First-principles data

* InAl3O6 (R3): HSE06@PBE calculated band gap Eg 5.42 eV
* Fe3Si (Pm-3m), on the lattice of Fe3Ge: DFT-r2SCAN calculated band gap Eg 0.00 eV; vs lab value: unstrained Fe3Si (Fm-3m): band gap = 0 eV (metallic, no gap)
* PbSb (P-6m2): LAK calculated band gap Eg 0.00 eV; vs lab value: PbSb (phase not stated): band gap = 0 eV (a metal, no gap)
* Na2La2Zr3O10 (I4/mmm): r2SCAN+D3(BJ) calculated band gap Eg 3.86 eV
* Ca3MgF8 (Cmmm), -3% biaxial strain in the (010) plane, other dimensions held: DFT-PBEsol calculated band gap Eg 6.82 eV
* RuCoNiSi6 (P3m1), +2.25% shear strain between [11-20] and [0001]: DFT-PBEsol calculated band gap Eg 0.00 eV
* Ru2CoNi (Fm-3m), at 6 GPa: DFT (LDA) calculated band gap Eg 0.00 eV
* WMoO6 (Amm2): DFT-PBEsol calculated band gap Eg 1.39 eV
* CaPb2Zr3O9 (Amm2), +1% uniaxial strain along [010]: vdW-DF-cx calculated band gap Eg 3.10 eV
* SnSi7 (Pm), -1.5% biaxial strain in the (001) plane, other dimensions held: HSE06@PBE calculated band gap Eg 0.67 eV
* GeBi3SbS7 (P3m1): rVV10 calculated band gap Eg 0.54 eV
* monoclinic ZrO2 (P21/c): DFT-r2SCAN calculated band gap Eg 4.16 eV; vs lab value: band gap = 5.5 eV